First-principles data

RbInW2O8 (P-3m1, no. 164) by DFT (r2SCAN) -> a-axis length 5.875 angstrom, c-axis lattice parameter 7.580 angstrom [measured: a = 5.84, c = 7.598 Å (diffraction)]
Nb6Si5 (C2/c, no. 15) by r2SCAN+SOC -> electronic DOS in a window of about ±0.4 eV centered on the Fermi energy 0.496 states/eV per atom
AuCu4 (I4/m, no. 87) by DFT (PBEsol) -> cell volume per atom 12.5 Å³/atom
ScSnO2 (R-3m, no. 166) by DFT (PBEsol) -> C33 315.3 GPa, C44 27.99 GPa, ν_H 0.311, longitudinal sound speed in the polycrystalline material 6.000 km/s, polycrystalline transverse sound velocity 3.143 km/s, θ_D from the mean sound velocity 427.3 K
CoAu2AgIn (P3m1, no. 156), palladium replacing cobalt, 1/6 substitution by OFR2 -> electronic DOS in a window of about ±0.4 eV centered on the Fermi energy 0.569 states/eV per atom, spin polarization near the Fermi level -39.17 %, net μ_spin per cell 8.01 Bohr magnetons, maximum spin magnetic moment on a single atom 1.732 Bohr magnetons
D019 WIr3, silver replacing iridium, 1/18 substitution by PET-MAD-S 1.6 (machine-learned potential) -> ΔE_sub 2.20 eV
Ag4Al3 (Cm, no. 8), (0 1 0)-oriented surface, d_slab = 5.9 Å by DFT (r2SCAN) -> workfunction 4.15 eV
LaYRu2Si2 (P4mm, no. 99), gadolinium replacing yttrium, 1/4 substitution by hybrid DFT (HSE06) -> electronic DOS in a window of about ±0.4 eV centered on the Fermi energy 0.497 states/eV per atom, spin polarization near the Fermi level -0.76 %, net μ_spin per cell 7.531 Bohr magnetons, maximum spin magnetic moment on a single atom 7.151 Bohr magnetons
Sr2Ag2Ga (C2/c), (100) surface, 15.0 Å film by DFT (r2SCAN) -> workfunction 2.34 eV
BaSbAs2 (C2/m, no. 12) by rev-vdW-DF2 -> electronic DOS in a window of about ±0.4 eV centered on the Fermi energy 0.155 states/eV per atom
Sc4AuGa3 (P4/mmm, no. 123) by DFT (PBEsol) -> formation energy -0.69 eV per atom
Sr2CuAu3Sn4 (P1) by DFT (PBEsol) -> formation energy -0.53 eV per atom
Sr8N4O (F-43m, no. 216) by MACE-MPA-0+D3(BJ) (machine-learned potential) -> formation energy -0.98 eV per atom
NaLuRuH6 (F-43m, no. 216), hafnium replacing lutetium, 1/4 substitution by mBJ (remark: doubtful: the moment doesn't fit the electron count, so bands are partly filled on this k-mesh) -> net μ_spin per cell 0.643 Bohr magnetons, maximum spin magnetic moment on a single atom 0.088 Bohr magnetons
Sc4TiAs5, thin film exposing the (100) face, roughly 8 Å in thickness, corresponding to a {310} face of the cubic parent by PBEsol+DMFT -> max. long-lived d moment (PM state) 0.222 Bohr magnetons, largest instantaneous d-shell magnetic moment 1.592 Bohr magnetons, quasiparticle mass enhancement 1/Z 1.114
In2Ga5As2Sb5 (Imm2, no. 44), neutral vacancy on the gallium sublattice (site 2 of 3), supercell size: 28 atoms, reference: pure elements by hybrid DFT (HSE06) (remark: doubtful: it includes the strain energy of another functional's geometry) -> E_form 3.43 eV